First-principles data

DFT-r2SCAN run on Ba-Ir-Pt-Zn compound Ba2IrPtZn6 (Fm-3m, No. 225) finished: computed band gap Eg = 0.00 eV
DFT-r2SCAN run on Ir2PtZn8 (Cmmm) finished: computed band gap Eg = 0.00 eV
DFT-HSE06 run on KDySiSe4 (P21, No. 4) (remark: 4f levels left out) finished: computed band gap Eg = 3.10 eV
DFT-HSE06 run on BaCu2S2 (barium copper sulfide) (P-3m1, No. 164) finished: computed band gap Eg = 1.85 eV [experiment: BaCu2S2 (α, Pnma): band gap 2.3 eV]
DFT-HSE06 run on ZrGeTeSe3 (Cmc21, No. 36) finished: computed band gap Eg = 1.31 eV
DFT-HSE06 run on MnF3 (manganese fluoride) (P-1, No. 2) finished: computed band gap Eg = 2.28 eV
DFT-r2SCAN run on Li4Ca5Pt4 (I4/m) finished: computed band gap Eg = 0.00 eV
DFT-HSE06 run on thiospinel Co2MnS4 finished: computed band gap Eg = 1.80 eV
DFT-HSE06 run on CsICl2 (R-3m, No. 166) finished: computed band gap Eg = 3.27 eV
DFT-HSE06 run on CsTlCuCl6 (cesium thallium copper chloride) (C2, No. 5) finished: computed band gap Eg = 2.94 eV
DFT-HSE06 run on MnN2Cl2 (C2/m, No. 12) finished: computed band gap Eg = 5.22 eV
DFT-r2SCAN run on MnGa2Se4 (I-4) finished: computed band gap Eg = 2.07 eV [experiment: optical gap 2.5 eV (at 298 K, from a Tauc plot of absorption, on a single crystal)]
DFT-r2SCAN run on Nb-Mn compound NbMn2 (Fd-3m, No. 227) finished: computed band gap Eg = 0.00 eV
DFT-HSE06 run on K3CuGe4 (potassium copper germanide) (Pmmn, No. 59) finished: computed band gap Eg = 1.34 eV
DFT-HSE06 run on Na3U3TaN8 (sodium uranium tantalum nitride) (R-3m, No. 166) finished: computed band gap Eg = 2.24 eV
GW (G0W0@HSE06) run on Ag2CdSnTe4 (silver cadmium tin telluride) (I-42m, No. 121) finished: computed band gap Eg = 0.79 eV
DFT-HSE06 run on Ca2NbVO6 (P21/c) finished: computed band gap Eg = 2.30 eV
DFT-r2SCAN run on FrHgF3 (francium mercury fluoride) (Pm-3m, No. 221) finished: computed band gap Eg = 1.17 eV
DFT-HSE06 run on Rb2SbCl3F2 (P-1, No. 2) finished: computed band gap Eg = 3.74 eV
DFT-HSE06 run on Cs2AgHgF6 (cesium silver mercury fluoride) (I4/mmm, No. 139) finished: computed band gap Eg = 2.24 eV
r²SCAN+rVV10 run on C11H15N5O3 (P-1, No. 2) finished: computed band gap Eg = 3.15 eV
DFT-r2SCAN run on Ba-Au-Sn compound Ba2AuSn3 (Fmmm, No. 69) finished: computed band gap Eg = 0.00 eV
DFT-HSE06 run on NaBiB2O5 (C2, No. 5) finished: computed band gap Eg = 5.44 eV
r²SCAN+rVV10 run on C6H5Cl2NaO4S (P21/c, No. 14) finished: computed band gap Eg = 3.99 eV